DFT-HSE06 gives FePd₄Co₄ (space group C2/m, monoclinic) a calculated band gap of 0.00 eV.

HSE06+D3 gives PbF₄ (lead(IV) fluoride) (space group C2/c, monoclinic) a calculated band gap of 2.78 eV.

vdW-DF-cx gives Ca₃NbN₃ (space group Cmcm, orthorhombic) an energy of formation of -1.39 eV per atom.

DFT-PBEsol predicts that NaTaO₂ (space group P6₃/mmc, hexagonal) has a hole mass (harmonic mean over directions) of 0.630 m_e, a shear modulus (Hill average) of 114.0 GPa, a Young's modulus (Hill average) of 278.4 GPa, an elastic constant C11 of 411.1 GPa and an elastic constant C12 of 113.2 GPa.

DFT-PBEsol gives Nb4Al3 (space group I4/mmm) (-1.5% biaxial strain in the (001) plane) a density of states within about 0.2 eV of the Fermi level of 0.950 states/eV per atom, an energy relative to the unstrained cell of 6.687 meV/atom and a mean in-plane stress, positive in tension of -3.926 GPa.

DFT-PBEsol gives Ni₃O₄ (space group Cmmm, orthorhombic) ((001) in-plane biaxial strain of +1.5%) a density of states within about 0.2 eV of the Fermi level of 0.681 states/eV per atom, an energy relative to the unstrained cell of 2.680 meV/atom and a mean in-plane stress, positive in tension of 3.411 GPa.

r2SCAN+D3(BJ) gives ordered Hf₀.₇₅Zr₀.₂₅S₂ (space group R3̄m, rhombohedral) (+1.2% axial strain in the [11̄00] direction) a hole mass (harmonic mean over directions) of 0.796 m_e, an energy relative to the unstrained cell of 1.355 meV/atom and a uniaxial stress, positive in tension of 1.663 GPa.

evGW0@PBEsol gives ordered Ba₀.₂₅Sr₀.₇₅O₂ (space group Fmmm, orthorhombic) (-1% axial strain in the [001] direction) a calculated smallest direct gap of 5.216 eV.

DFT-PBEsol predicts that Hf₄CdC₂As (space group P6̄m2, hexagonal) (remark: doubtful) has a refractive index at 589 nm of 2.654.

HSE06+D3(BJ) gives Sn₃S₂Se₂Te₂ (space group P3m1, trigonal) (remark: doubtful: it includes the strain energy of another functional's geometry) an energy of formation of -0.32 eV per atom.

DFT-r2SCAN gives W2IrRh3Al2 (space group Cmmm) a density of states within about 0.4 eV of the Fermi level of 0.319 states/eV per atom and an energy relative to the I4mm order of -0.046 meV/atom.

rev-vdW-DF2 predicts that PbS₃ (space group P2₁/m, monoclinic) (under 1.5 GPa) has a reflectance at 589 nm of 41.45 %, a refractive index at 589 nm of 2.627, an extinction coefficient at 589 nm of 2.189, a refractive index at 193 nm of 1.306 and an extinction coefficient at 193 nm of 1.753.

r2SCAN+D3(BJ) gives Te2As2Se (space group R-3m) a mean electron mass of 0.10 electron masses.

DFT-r2SCAN predicts that RbZnAuTe₂ (space group Cmme, orthorhombic) has a calculated smallest direct gap of 2.057 eV.

r2SCAN+D3(BJ) gives C₃₁H₁₆Br₂N₉ (space group P1̄, triclinic) (under 1.5 GPa) a lattice constant a of 7.667 Å, a lattice constant b of 12.36 Å, a lattice constant c of 14.01 Å, a density of 1.784 g/cm³, a mean distance to the nearest neighbour of 1.189 Å and a shortest distance from H to its first shell of neighbours of 1.074 Å. Experimentally, C31H16Br2N9 (P-1) has a = 8.036, b = 13.04, c = 14.207 Å (single crystal, 293 K, single-crystal X-ray diffraction, on the paper's own axes).

GAM predicts that ZrFePt₄ (space group F4̄3m, cubic) has an energy of formation of -0.27 eV per atom.

Stillinger-Weber (force field) predicts that CdHgZnSe₃ (space group P3m1, trigonal) (fixed CdHgZnS₃ cell) has a shear modulus (Hill average) of 27.84 GPa, a Young's modulus (Hill average) of 75.21 GPa, an elastic constant C11 of 113.3 GPa, an elastic constant C12 of 59.48 GPa, an elastic constant C13 of 68.11 GPa and an elastic constant C33 of 146.3 GPa.

mTASK gives ordered Ba₀.₂₅Sr₀.₇₅Se₀.₂₅Te₀.₇₅ (space group Amm2, orthorhombic) (+2% biaxial strain in (010), no Poisson relaxation) a calculated band gap of 3.64 eV.

HSE06+BSE gives CH₇Ga₃O (space group P1̄, triclinic) ((010) in-plane biaxial strain of -3.6%) a binding energy of the lowest direct exciton of 1.083 eV, an energy of the lowest bright exciton of 2.640 eV and a refractive index at 589 nm with excitons of 2.246.

DFT-PBEsol predicts that Cr₄Ga (space group I4/m, tetragonal) (fixed Fe₄Ga cell) has a density of states within about 0.2 eV of the Fermi level of 1.159 states/eV per atom.

LAK gives In₃AlNSb₃ (space group P3m1, trigonal) (fixed In₃AlNAs₃ cell) a density of states within about 0.2 eV of the Fermi level of 0.108 states/eV per atom.

DFT-r2SCAN gives CoAuSn (space group I4/mmm) (at 3 GPa) a change in volume of -2.129 %.

evGW0@PBEsol gives In₂Ga₃AlAs₆ (space group C222, orthorhombic) ((001) in-plane biaxial strain of -1.5%) a calculated band gap of 1.09 eV.

mTASK gives Ba7Bi3N2 (space group I4/mmm) a calculated band gap of 0.00 eV.